First-principles data

DFT-HSE06 run on Cd2MnS3 (P63mc), +1% biaxial strain in the (11-20) plane (remark: not the ground state) finished: lattice constant a = 4.144 Å, lattice constant c = 20.21 Å, density = 4.197 g/cm³, mean distance to the nearest neighbour = 2.505 Å, shortest distance from Cd to its first shell of neighbours = 2.542 Å, longest distance from Cd to its first shell of neighbours = 2.562 Å
DFT-r2SCAN run on Al3Si2Sr3Zn (P-62m) finished: lattice constant a = 7.219 Å, lattice constant c = 4.630 Å, density = 3.699 g/cm³, mean distance to the nearest neighbour = 2.887 Å
DFT-HSE06 run on CsLi2RbS2 (P4mm) finished: lattice constant a = 4.428 Å, lattice constant c = 7.676 Å, density = 3.270 g/cm³, mean distance to the nearest neighbour = 2.817 Å
DFT-r2SCAN run on ORb (Immm) finished: lattice constant a = 4.185 Å, lattice constant b = 5.995 Å, lattice constant c = 7.072 Å, density = 3.798 g/cm³, mean distance to the nearest neighbour = 2.167 Å, mean distance from Rb to its 6 nearest neighbours = 2.837 Å; vs measured: a = 4.201 Å (experimental cell quoted from Crystal Structures 1, on the paper's own axes), density 3.65 g/cm³ (273 K)
DFT-HSE06 run on InN5Sc2Y2 (Immm) finished: lattice constant a = 3.312 Å, lattice constant b = 4.693 Å, lattice constant c = 16.57 Å, density = 5.834 g/cm³, mean distance to the nearest neighbour = 2.300 Å
DFT-r2SCAN run on NiRu2W (P4/mmm), -2% uniaxial strain along [001] finished: lattice constant a = 3.852 Å, lattice constant c = 3.570 Å, density = 13.94 g/cm³, mean distance to the nearest neighbour = 2.626 Å, shortest distance from Ru to its first shell of neighbours = 2.626 Å, longest distance from Ru to its first shell of neighbours = 2.724 Å
DFT-r2SCAN run on CLaS (C2/m) finished: lattice constant a = 8.628 Å, lattice constant b = 4.459 Å, lattice constant c = 7.008 Å, density = 4.508 g/cm³, mean distance to the nearest neighbour = 2.287 Å, mean distance from S to its 4 nearest neighbours = 2.857 Å
r2SCAN+D3(BJ) run on HS2Sb (C2/m), +2.4% biaxial strain in the (010) plane finished: lattice constant a = 14.93 Å, lattice constant b = 3.879 Å, lattice constant c = 6.077 Å, density = 3.546 g/cm³, mean distance to the nearest neighbour = 1.888 Å, shortest distance from H to its first shell of neighbours = 1.351 Å
DFT-r2SCAN run on Ag8CuNi (Cmmm), +1.5% biaxial strain in the (001) plane finished: lattice constant a = 4.108 Å, lattice constant b = 19.87 Å, lattice constant c = 3.947 Å, density = 10.15 g/cm³, mean distance to the nearest neighbour = 2.730 Å, shortest distance from Cu to its first shell of neighbours = 2.651 Å
DFT-r2SCAN run on Ti4AgZn (P4/mmm) finished: lattice constant a = 2.985 Å, lattice constant c = 11.17 Å, density = 6.089 g/cm³, mean distance to the nearest neighbour = 2.787 Å, mean distance from Ag to its 12 nearest neighbours = 2.930 Å
DFT-r2SCAN run on Cd7Se8Zn (P3m1) finished: lattice constant a = 4.292 Å, lattice constant c = 28.17 Å, density = 5.484 g/cm³, mean distance to the nearest neighbour = 2.616 Å
DFT-r2SCAN run on Au2BaSn (R-3m) finished: lattice constant a = 4.755 Å, lattice constant c = 17.11 Å, density = 9.666 g/cm³, mean distance to the nearest neighbour = 2.998 Å
DFT-r2SCAN run on AsGa4N3 (P3m1) finished: lattice constant a = 3.362 Å, lattice constant c = 11.26 Å, density = 5.964 g/cm³, mean distance to the nearest neighbour = 2.006 Å, shortest distance from As to its first shell of neighbours = 2.294 Å, longest distance from As to its first shell of neighbours = 2.459 Å
DFT-HSE06 run on InGa2AlAs4 (Pmm2) finished: lattice constant a = 4.085 Å, lattice constant b = 4.089 Å, lattice constant c = 11.61 Å, density = 4.974 g/cm³, mean distance to the nearest neighbour = 2.488 Å, shortest distance from As to its first shell of neighbours = 2.464 Å
DFT-r2SCAN run on AlCu4GaS6 (Cm) finished: lattice constant a = 6.468 Å, lattice constant b = 11.16 Å, lattice constant c = 6.467 Å, density = 4.143 g/cm³, mean distance to the nearest neighbour = 2.258 Å, β of the conventional cell = 111.1 °
DFT-r2SCAN run on Ge3Sn2 (C2/m) finished: lattice constant a = 14.08 Å, lattice constant b = 4.275 Å, lattice constant c = 10.46 Å, density = 5.501 g/cm³, mean distance to the nearest neighbour = 2.539 Å, β of the conventional cell = 119.1 °
rVV10 run on MoS6V2 (R-3), +1.6% uniaxial strain along [11-20] finished: lattice constant a = 5.620 Å, lattice constant c = 17.59 Å, density = 4.005 g/cm³, mean distance to the nearest neighbour = 2.384 Å, shortest distance from Mo to its first shell of neighbours = 2.436 Å, longest distance from Mo to its first shell of neighbours = 2.444 Å
DFT-r2SCAN run on NW2 (R-3m), at 8 GPa finished: lattice constant a = 2.856 Å, lattice constant c = 15.05 Å, density = 17.89 g/cm³, mean distance to the nearest neighbour = 2.151 Å, mean distance from the W site to its 3 nearest neighbours = 2.151 Å; vs measured: NW2 (cubic, Fm-3m) at ambient pressure: density 17.7 g/cm³
DFT-r2SCAN run on Cu8Ru (I4/mmm) finished: lattice constant a = 7.651 Å, lattice constant c = 3.616 Å, density = 9.561 g/cm³, mean distance to the nearest neighbour = 2.521 Å, shortest distance from Ru to its first shell of neighbours = 2.568 Å, longest distance from Ru to its first shell of neighbours = 2.574 Å
DFT-r2SCAN run on YCuOSe (P4/nmm), at 10 GPa finished: lattice constant a = 3.789 Å, lattice constant c = 8.320 Å, density = 6.881 g/cm³, mean distance to the nearest neighbour = 2.321 Å, shortest distance from O to its first shell of neighbours = 2.201 Å, longest distance from O to its first shell of neighbours = 2.201 Å; vs measured: YCuOSe (tetragonal layered LaCuOS-type, P4/nmm) at ambient pressure: a = 3.879, c = 8.731 Å (powder XRD)
DFT-r2SCAN run on AgIn2Zr (P4/mmm) finished: lattice constant a = 4.429 Å, lattice constant c = 4.234 Å, density = 8.570 g/cm³, mean distance to the nearest neighbour = 3.064 Å
DFT-r2SCAN run on FeIr2Al3 (P4/mmm) finished: lattice constant a = 2.939 Å, lattice constant c = 8.848 Å, density = 11.32 g/cm³, mean distance to the nearest neighbour = 2.522 Å
DFT-r2SCAN run on AsHf2SbTi2 (I4mm) finished: lattice constant a = 3.853 Å, lattice constant c = 15.10 Å, density = 9.620 g/cm³, mean distance to the nearest neighbour = 2.748 Å, mean distance from As to its 9 nearest neighbours = 2.753 Å
DFT-HSE06 run on LiNaO4Se (I-4) finished: lattice constant a = 5.240 Å, lattice constant c = 7.669 Å, density = 2.727 g/cm³, mean distance to the nearest neighbour = 1.791 Å
DFT-r2SCAN run on AlO3Y (P3m1), -1% biaxial strain in the (0001) plane finished: lattice constant a = 3.273 Å, lattice constant c = 6.529 Å, density = 4.493 g/cm³, mean distance to the nearest neighbour = 1.945 Å, shortest distance from Al to its first shell of neighbours = 1.757 Å, longest distance from Al to its first shell of neighbours = 1.909 Å; vs measured: unstrained AlO3Y (orthorhombic perovskite, Pnma): density 5.35 g/cm³
DFT-r2SCAN run on SrNbNO2 (I4cm) finished: lattice constant a = 5.577 Å, lattice constant c = 8.627 Å, density = 5.608 g/cm³, mean distance to the nearest neighbour = 2.049 Å
DFT-r2SCAN run on MgCd3S3Se (P3m1) finished: lattice constant a = 4.171 Å, lattice constant c = 13.58 Å, density = 4.357 g/cm³, mean distance to the nearest neighbour = 2.539 Å, shortest distance from S to its first shell of neighbours = 2.500 Å, longest distance from S to its first shell of neighbours = 2.553 Å
DFT-r2SCAN run on F6PdPt (R-3), +0.5% uniaxial strain along [0001] finished: lattice constant a = 5.021 Å, lattice constant c = 14.56 Å, density = 6.514 g/cm³, mean distance to the nearest neighbour = 1.988 Å, shortest distance from F to its first shell of neighbours = 1.971 Å, longest distance from F to its first shell of neighbours = 2.108 Å; vs measured: unstrained F6PdPt (LiSbF6 type, R-3): a = 5.04, c = 14.18 Å
DFT-r2SCAN run on Co2NiRu2 (P2/m) finished: lattice constant a = 4.517 Å, lattice constant b = 2.605 Å, lattice constant c = 10.41 Å, density = 10.37 g/cm³, mean distance to the nearest neighbour = 2.511 Å, β of the conventional cell = 98.08 °
DFT-r2SCAN run on C3MoSiTa (P3m1) finished: lattice constant a = 3.187 Å, lattice constant c = 8.453 Å, density = 7.618 g/cm³, mean distance to the nearest neighbour = 1.982 Å
DFT-r2SCAN run on IrNaS2 (R3m) finished: lattice constant a = 3.639 Å, lattice constant c = 18.98 Å, density = 6.392 g/cm³, mean distance to the nearest neighbour = 2.523 Å
DFT-r2SCAN run on TiNbW2N4 (Amm2) finished: lattice constant a = 2.881 Å, lattice constant b = 5.643 Å, lattice constant c = 9.990 Å, density = 11.54 g/cm³, mean distance to the nearest neighbour = 2.154 Å